Crystal  Symmetry  Case  Theory  Mean atomic volume [Å^3/atom]  lab value
cadmium germanium nitride  I-42d  -  r2SCAN  13.1  -
FeCoPt6  Fm-3m  1 + 1 superlattice  EAM (force field)  13.9  -
Heusler Co2MnGa  Fm-3m  -  PBEsol  11.2  -
Mg2Rh2Ga3  C2/m  -  PET-OMat-S (machine-learned potential)  17.1  -
Mn5Co  Cmmm  -  MACE-MPA-0 (machine-learned potential)  11.0  -
Ba2Mg2BiSbH2  P4mm  1 + 1 superlattice  PET-OMat-S (machine-learned potential)  26.5  -
NaCl-type cadmium selenide  -  -  PBEsol  22.4  CdSe (P63mc): volume = 28.05 Å³/atom (diffraction)
NbRu  P4/mmm  -  SevenNet-l3i5 (machine-learned potential)  16.2  volume = 15.88 Å³/atom (diffraction)
SnPbO2  Pm  3 + 3 superlattice  rev-vdW-DF2  18.9  -
TiNiPt2Ga2  Amm2  -  PET-OMat-S (machine-learned potential)  14.6  -
ordered Co2FeAl0.5Ga0.5  Pmmn  2 + 2 superlattice  PBEsol  11.1  -
ordered Zr0.5Ti0.5Nb2Cd  Pmmm  2 + 2 superlattice  SevenNet-l3i5 (machine-learned potential)  19.3  -
ordered InSb0.25As0.5P0.25  Cm  1 + 1 superlattice  PET-OMat-S (machine-learned potential)  30.5  -
Yb2PdPtSb2  Pmn2_1  2 + 2 superlattice  r2SCAN  23.7  -
MoCoIr2  P4/mmm  -  optPBE-vdW  13.9  -
zinc blende scandium nitride  F-43m  -  PBEsol  14.2  ScN (Fm-3m): volume = 10.94 Å³/atom (diffraction)
TaMoCu3Ni3  P3m1  2 + 2 superlattice  MACE-MPA-0 (machine-learned potential)  12.7  -
ZrTiGaC  Pm  2 + 2 superlattice  r2SCAN  15.3  -
SiGeSe2S2  P1  1 + 1 superlattice  HSE06+D3  27.0  -
Y10CP  R-3m  1 + 1 superlattice  PBEsol  28.0  -
Hf2Zn  I4/mmm  -  HSEsol  19.4  -
ordered Hf0.5Ti0.5In0.5Al0.25Ga0.25  Pmm2  2 + 2 superlattice  HSE12s+SOC  18.7  -
Ir3PtCo2  P3m1  -  PBEsol  13.3  -
ordered NbSe0.5S0.5  Pmm2  2 + 2 superlattice  SOGGA  16.0  -